sodium antimony disulfide (space group R3m, rhombohedral) / TASK / calculated band gap 1.6 eV [lab value: NaSbS2 (C2/c): optical gap = 1.73 eV (at room temperature, by diffuse reflectance, on a powder)]
HgB$_2$C$_8$N$_8$ (space group P$\bar{3}$m1, trigonal), -3% (0001) biaxial strain / HSE06+D3 / calculated smallest direct gap 6.385 eV / energy relative to the unstrained cell 4.329 meV/atom / mean in-plane stress, positive in tension -1.234 GPa
KTlGe (space group P$\bar{6}$m2, hexagonal) / MACE-MPA-0 (machine-learned potential) / bulk modulus 18 GPa
Ga$_4$AlN$_2$As$_3$ (space group R3m, rhombohedral) / PBEsol / density of states within about 0.2 eV of the Fermi level 0.101 states/eV per atom / shear modulus (Hill average) 42.83 GPa / Young's modulus (Hill average) 111.0 GPa / elastic constant C11 143.8 GPa / elastic constant C12 64.83 GPa / elastic constant C13 50.79 GPa
Ga$_3$AlBAs$_5$ (space group Imm2, orthorhombic) / vdW-DF-cx / volume 22 Å³ per atom
CaAl2S4 (space group Cccm) / HSE06 / calculated smallest direct gap 4.897 eV [lab value: CaAl2S4 (Fddd): band gap = 4.83 eV (single crystal, 13 K, optical absorption)]
SrPdAgGe$_2$ (space group F222, orthorhombic) / AM05 / density of states within about 0.4 eV of the Fermi level 0.456 states/eV per atom
K2PtC2 (space group P-3m1) / HSE06 / volume 24 Å³ per atom
orthorhombic OsB2 (space group Pmmn) / PBEsol / density of states within about 0.2 eV of the Fermi level 0.205 states/eV per atom / Drude plasma energy (mean over directions) 4.610 eV / resistivity times mean free path, ρλ (mean over directions) 14.92 10⁻¹⁶ Ω m²
Tl$_2$PbI$_2$Cl$_2$ (space group Cm, monoclinic) / HSE06 / volume 42 Å³ per atom
Fe$_6$BSi$_2$ (space group P$\bar{6}$2m, hexagonal) / MACE-MPA-0 (machine-learned potential) / elastic constant C44 126.0 GPa / highest zone-centre vibration of the computed cell 477.2 cm⁻¹ / Poisson's ratio (Hill average) 0.310 / longitudinal speed of sound in a polycrystal 6.468 km/s / transverse speed of sound in a polycrystal 3.396 km/s / elastic Debye temperature 517.4 K
AlTiZnGa (space group Pmmm) / HSEsol / volume 15 Å³ per atom
CaSn$_2$Te$_3$ (space group P$\bar{3}$m1, trigonal) / r²SCAN / mean electron effective mass 0.19 electron masses
HfGe (space group P6$_3$/mmc, hexagonal), initial structure: NiAs type / HSE12s / calculated band gap 0.0 eV [lab value: HfGe (Pnma): band gap = 0 eV (metallic, no gap)]
YZr$_2$Rh$_3$ (space group P4/mmm, tetragonal) / PET-OMat-S (machine-learned potential) / elastic constant C44 37.33 GPa / Poisson's ratio (Hill average) 0.371 / longitudinal speed of sound in a polycrystal 4.522 km/s / transverse speed of sound in a polycrystal 2.047 km/s / elastic Debye temperature 258.4 K
TaRuIrCu (space group Pmmm, orthorhombic) / PBEsol / resistivity at 300 K 23 μΩ cm